Computed values

At the r2SCAN level, V2W (C2/m) shows a volume of 14.1 Å³/atom. At the BEEF-vdW level, Rh3Al5 (P-6m2) shows a volume of 15.0 Å³/atom. According to vdW-DF3-opt2, TaV (Pm-3m) (1 + 1 superlattice) has a volume of 15.5 Å³/atom. At the GFN1-xTB (tight binding) level, trigonal TiSi3C4 (P3m1, No. 156) (+2.4% uniaxial strain parallel to [1-100]) shows a volume of 11.4 Å³/atom. At the r2SCAN-L level, LaAl2Si2 (P-3m1) (+1% biaxial strain in the (0001) plane) shows a volume of 21.8 Å³/atom. According to PBEsol, tetragonal HfTaNb (I4mm, No. 107) has a volume of 18.9 Å³/atom. At the LDA level, rock-salt sodium fluoride (under biaxial strain of +3% in the (111) plane) shows a volume of 11.9 Å³/atom. Experimentally, unstrained NaF (Fm-3m) has a volume of 12.49 Å³/atom (341 K, diffraction). According to mBEEF, tetragonal barium selenate (I4_1/amd, No. 141) has a volume of 18.1 Å³/atom. Experiment gives BaSeO4 (Pnma) a volume of 15.63 Å³/atom (293 K, diffraction). According to PET-OMAD-S+D3(BJ) (machine-learned potential), tetragonal ordered SrS0.5Te0.5 (P4/mmm, No. 123) has a volume of 30.3 Å³/atom. According to LDA, orthorhombic ordered Sn0.5Ge0.5 (Cmc2_1, No. 36) has a volume of 26.4 Å³/atom. According to AM05, cubic BeHg3Te4 (P-43m, No. 215) has a volume of 31.3 Å³/atom. At the SevenNet-l3i5+D3(BJ) (machine-learned potential) level, MgBi2Te4 (R-3m) shows a volume of 31.4 Å³/atom. According to HSE12s, orthorhombic Sc2ZrN3 (Immm, No. 71) has a volume of 11.4 Å³/atom. At the r2SCAN level, CaAl2Se4 (Cccm) shows a volume of 25.4 Å³/atom. At the HSE06+D3(BJ) level, W2SeSTe2 (P1) shows a volume of 21.0 Å³/atom. According to PBEsol, monoclinic Ag2Al5 (C2/m, No. 12) has a volume of 16.4 Å³/atom. At the SOGGA level, orthorhombic ZrPtPd2 (Cmcm, No. 63) shows a volume of 15.6 Å³/atom. At the PBEsol level, hexagonal Ti5AlC2 (P-6m2, No. 187) shows a volume of 13.7 Å³/atom. At the LDA level, PdCoO2 delafossite shows a volume of 9.8 Å³/atom. At the r2SCAN level, monoclinic CsKAuAs (P2_1/m, No. 11) (at 2 GPa) shows a volume of 30.7 Å³/atom. At the PBEsol level, monoclinic ordered LiMgAl0.5Ga0.5O3 (C2, No. 5) shows a volume of 8.6 Å³/atom. According to PBEsol, monoclinic Ca2MgN2 (Cc, No. 9) has a volume of 15.8 Å³/atom. According to PBEsol, AuCoO2 (P63/mmc) has a volume of 10.8 Å³/atom. According to PBEsol, monoclinic NaLiCdO2 (C2/m, No. 12) has a volume of 12.9 Å³/atom. At the OFR2 level, cubic CaPdAg4 (F-43m, No. 216) shows a volume of 18.7 Å³/atom. According to PBEsol, MgHg2S3 (Imm2) has a volume of 24.3 Å³/atom. According to MACE-MPA-0 (machine-learned potential), Ba3ZnO4 (Cmmm) has a volume of 20.1 Å³/atom. At the vdW-DF2 level, rhombohedral ZnGa4P4S (R3m, No. 160) (under biaxial strain of +1% in the (11-20) plane) shows a volume of 22.6 Å³/atom. At the r2SCAN level, rhombohedral Cs2SrSe2O8 (R-3m, No. 166) shows a volume of 17.9 Å³/atom. At the r2SCAN level, monoclinic La4N2S3 (C2/c, No. 15) (+3% uniaxial strain parallel to [010]) shows a volume of 24.0 Å³/atom. According to PET-OMat-S (machine-learned potential), Ba4Y3LuO10 (Cm) (-3% biaxial strain in the (010) plane) has a volume of 18.2 Å³/atom. At the vdW-DF-C09 level, NaLi2YP2 (P-3m1) shows a volume of 17.4 Å³/atom.